compound, symmetry, case, functional, remark, result, observed
triclinic BiNbO4 (bismuth orthoniobate), P-1, -, GGA-PBEsol, -, calculated min. direct gap 2.563 eV, "band gap 3.36 eV (powder, diffuse reflectance)"
Pb2TiSnO6, P4mm, "-3.6% uniaxial strain along [001], other dimensions held", LDA, -, calculated band gap 2.54 eV, -
4H-elemental silicon, -, -, GGA-PBEsol, -, density 2.320 g/cm^3; ⟨d_NN⟩ 2.352 Å; lattice parameter a 3.839 Å; cell parameter along the c axis 12.60 Å; average of the 4 shortest interatomic distances from the Si site 2.355 Å, "a = 3.84, c = 12.59 Å (4H, single crystal, X-ray diffraction); Si (phase not stated): density 2.33 g/cm³ (p+ diffused layer)"
monoclinic Pb2ScTaS6, C2/m, under uniaxial strain of +1% in the [100] direction, GGA-PBE, -, volume 23.2 Å^3/atom, -
monoclinic GaAl2PAs2, Cm, -, GGA-PBE, doubtful, conduction-band effective mass 0.35 m0, -
4H-germanium, -, "biaxial ε_∥ = +0.75%, (0001) plane", GFN1-xTB (tight binding), -, softest optical mode frequency at q = 0 (negative if unstable) 41.59 cm⁻¹, -
tetragonal ordered AlAs0.25Sb0.75, I-42m, -, PBE+D3(BJ), doubtful: it includes the strain energy of another functional's geometry, enthalpy of formation -0.16 eV per atom, -
trigonal Mg3Cd3S5Se, P3m1, -, revPBE, -, harmonic average of the effective mass of holes over crystal directions 0.486 m0, -
cubic S (elemental sulfur), Pm-3m, -, vdW-DF-cx, -, bulk modulus B_0 93 GPa, "S (orthorhombic, Fddd): bulk modulus 7.7 GPa"
orthorhombic Fe5Co3Ni2, Cmmm, "biaxial ε_∥ = +2%, (001) plane", GGA-PBEsol, -, volume 10.8 Å^3/atom, -
monoclinic ordered GaP0.25As0.75, Pc, -, GGA-PBEsol, -, volume 22.0 Å^3/atom, -
monoclinic MnPS3 (manganese thiophosphate), C2/m, -, PBE0, -, calculated band gap 3.65 eV, "optical gap 2.94 eV (with localised transitions between d levels at lower energies, at 5 K)"
C, -, "sheet, +1.2% biaxial strain in its plane", GGA-PBE, -, work function φ 4.35 eV, -
wurtzite beryllium monoxide, P6_3mc, -, GGA-PBE, -, enthalpy of formation -2.74 eV per atom, "formation enthalpy -599 kJ/mol, or -3.1 eV/atom (298 K)"
Heusler MnFe2Si, -, under uniaxial strain of +2% in the [111] direction, LDA, -, net magnetization 0.75 μB per atom, unstrained MnFe2Si (Fm-3m): saturation moment per atom 0.625 μB (isothermal magnetization at 100 K)
K2GeF6, P-3m1, -1.5% uniaxial strain along [0001], PET-OMAD-S (machine-learned potential), -, volume 14.1 Å^3/atom, unstrained K2GeF6 (P-3m1): volume 14.13 Å³/atom (diffraction)